{"formula": "A7 Sb", "case": "at 2 GPa", "experimental value": "Sb (R-3m) at ambient pressure: volume 29.96 Å³/atom (4 K, diffraction)", "xc": "PBE", "atomic volume [Å³/atom]": 30.1}